DFT results

Compound	Space group	System	Method	Remark	Result	observed
Cu₃In₂AlO₆	C2/m, no. 12	-	AM05	-	average volume per atom 13 A^3/atom	-
Sb₃As	R3̄m, no. 166	+3% (0001) biaxial strain	GGA-PBE	-	εzz (z normal to the (0001) plane) -3.465 %	-
CdI₂	-	nanosheet, biaxial in-plane strain ε = +2%	GGA-PBE	-	E_vac − E_VBM 6.5 eV	-
4H-SiC	-	-2.4% (0001) biaxial strain	HSE06@PBE	-	theoretical min. direct gap 4.327 eV	unstrained SiC (3C, F-43m): smallest direct gap 6.0 eV (298 K)
YTaPt2	Amm2	-	SevenNet-0 (machine-learned potential)	-	average volume per atom 19 A^3/atom	-
hexagonal WO₃	P6/mmm, no. 191	-	r²SCAN	-	theoretical min. direct gap 1.677 eV	WO3 (P21/c): smallest direct gap 3.5 eV (direct optical gap, photoelectrochemical)
Co₃NiCu₂	Cm, no. 8	-1% strain applied along the [010] axis	MACE-MPA-0 (machine-learned potential)	-	average volume per atom 11 A^3/atom	-
CdS	P6̄m2, no. 187	-	r2SCAN+rVV10	doubtful: it includes the strain energy of another functional's geometry	ΔHf -0.5 eV atom⁻¹	CdS (greenockite, P63mc): formation enthalpy -161.9 kJ/mol, or -0.839 eV/atom (298.15 K)
Ca₂In₂O₅	Ima2, no. 46	-1% (001) biaxial strain	HSE06@PBE	-	theoretical min. direct gap 2.319 eV	-
Cd₃InAlO₆	R3m, no. 160	-	SevenNet-0 (machine-learned potential)	without LO-TO splitting	ω_max(Γ) 622 cm⁻¹	-
Sr4Cr6MoO16	C2	-	PBE+U	-	ΔHf -2.4 eV atom⁻¹	-
Pt₂Ge	P6₃/mmc, no. 194	at a pressure of 6 GPa	revTPSS	-	DOS near EF (about ±0.2 eV) 0.577 states/eV per atom	-
Ge₂ZrHfO₆	P4/mmm, no. 123	-	SevenNet-l3i5 (machine-learned potential)	-	C44 35.81 GPa; Poisson's ratio νH in the Hill approximation 0.336; polycrystalline P-wave velocity 6.278 km/s; speed of sound (shear waves, polycrystal) 3.124 km/s; θD^el 433.6 K	-
Y₂GaN₃	I4/mmm, no. 139	-	WC	-	reciprocal of the direction-averaged inverse hole effective mass 0.361 m_e; arithmetic mean of the Voigt and Reuss shear moduli 106.5 GPa; E_Hill 261.7 GPa; C11 305.8 GPa; C12 60.53 GPa	-
HfSiO₄	P2, no. 3	-	GGA-PBE	doubtful	reciprocal of the direction-averaged inverse hole effective mass 2.872 m_e	-
Ruddlesden-Popper La₂CoO₄	I4/mmm, no. 139	antiferromagnetic order between adjacent (110) planes	GGA-PBE	-	net magnetization 0.0 μB/atom	-
GeReS₂Se₂	P3m1, no. 156	same cell size and shape as PdReS₂Se₂	rev-vdW-DF2	-	mean nearest-neighbour (NN) spacing 2.464 Å; mean bond length between the Ge site and its 6 nearest neighbours 2.492 Å	-
Al₂Cu	I4/mmm, no. 139	-1% strain applied along the [100] axis	GGA-PBE	-	DOS near EF (about ±0.2 eV) 0.364 states/eV per atom; uniaxial stress (tension positive) -1.434 GPa	-
2H-WSe2	P63/mmc	-	GFN1-xTB (tight binding)	-	average volume per atom 19 A^3/atom	volume 20.26 Å³/atom (diffraction)
ordered Sc₀.₈Al₀.₂N	R3̄m, no. 166	-2.4% strain applied along the [0001] axis	GGA-PBEsol	-	mean transverse strain ε_trans 0.467 %	-
spinel ZnSc₂O₄	-	(001)-plane biaxial strain: +2%, cell clamped out of plane	rigid-ion Morse (force field)	-	E_strain 10.40 meV per atom; mean in-plane normal stress in the tension-positive convention 6.683 GPa	-
La₃Ir₄Fe₄B₆	Fmm2, no. 42	-	GGA-PBEsol	-	theoretical energy gap 0.0 eV	-
A-type Y2O3	P-3m1	+0.5% biaxial strain in the (0001) plane	GGA-PBE	-	average volume per atom 14 A^3/atom	unstrained Y2O3 (Ia-3): volume 14.89 Å³/atom (diffraction)
SnSi₂C₃	P3m1, no. 156	-3% (0001) biaxial strain	GGA-PBE	-	E_strain 31.55 meV per atom; mean in-plane normal stress in the tension-positive convention -13.90 GPa	-
In3P2As	Pmm2	+2% biaxial strain in the (001) plane	GGA-PBEsol	doubtful: the gap is so narrow that the bands may be crossed or inverted	theoretical min. direct gap 0.020 eV	-
α-Ga₂O₃	-	-1.5% (112̄0) biaxial strain	PET-OMat-S (machine-learned potential)	-	E_strain 4.925 meV per atom; mean in-plane normal stress in the tension-positive convention -5.377 GPa	-
CaMg₂Bi₂	P3̄m1, no. 164	-	GGA-PBE	-	average electron effective mass 0.03 m_e	-
SeS₂	C2, no. 5	(010)-plane biaxial strain: +2%, cell clamped out of plane	GW (G0W0@PBE)	-	theoretical min. direct gap 2.180 eV	-
BePb₄SSe₄	I4mm, no. 107	-	GGA-PBE	doubtful	average electron effective mass 0.38 m_e	-
NiAg	R3̄m, no. 166	-	EAM (force field)	-	lowest ω_opt(Γ) (< 0 if imaginary) 94.15 cm⁻¹	-
CaDyCo3As4	I4/mmm	-	GGA-PBE	-	length of lattice vector a 3.992 Å; c lattice constant 38.41 Å	-
IrCoNiAl	F-43m	-	WC	-	theoretical energy gap 0.0 eV	-